Simulation summary

Calculations on YRu3AlSn in P63/mmc with optPBE-vdW yield a volume of 19 Å³ per atom.
With r2SCAN meta-GGA, we obtain for Au4CuBi4 intermetallic in I-42m (P = 2 GPa) a volume of 24 Å³ per atom.
With optPBE-vdW, we obtain for the strontium copper selenide SrCu2Se4 in I4_1/a (under biaxial strain of +3.6% in the (001) plane) a volume of 26 Å³ per atom.
In the lab, unstrained WAlO4 (C2/m) shows a volume of 9.78 Å³/atom (diffraction). Calculations on the tungsten aluminum oxide WAlO4 in C2/m (under biaxial strain of +1.2% in the (001) plane) with MACE-MPA-0+D3(BJ) (machine-learned potential) (remark: doubtful) yield a volume of 11 Å³ per atom.
Calculations on the lanthanum cobalt lead nitride LaCoPbN in P4/nmm with N12 yield a volume of 18 Å³ per atom.
Calculations on the hafnium molybdenum tin sulfide HfMoSn2S8 in C2/m with DFT (PBEsol) yield a volume of 22 Å³ per atom.
With DFT-LDA, we obtain for VMnFe intermetallic in P4/nmm (remark: doubtful: the cell isn't fully relaxed) a volume of 11 Å³ per atom.
Calculations on ScAg4Sn intermetallic in F-43m with r2SCAN meta-GGA yield a volume of 20 Å³ per atom.
With DFT (PBEsol), we obtain for the lanthanum palladium platinum silicide La4PdPt3Si4 in C2 (under biaxial strain of -1% in the (001) plane) a volume of 21 Å³ per atom.
When unstrained TiPt8 (I4/mmm) is measured, the volume is 14.96 Å³/atom (diffraction). Calculations on TiPt8 intermetallic in I4/mmm (-1% [001] uniaxial strain) with r2SCAN meta-GGA yield a volume of 15 Å³ per atom.
Calculations on Hg2SnS2Te in I4/mmm (P = 3 GPa) with PET-MAD-S 1.6 (machine-learned potential) yield a volume of 24 Å³ per atom.
With r2SCAN meta-GGA, we obtain for the calcium gold cadmium antimonide Ca3Au2Cd2Sb4 in P-3m1 a volume of 27 Å³ per atom.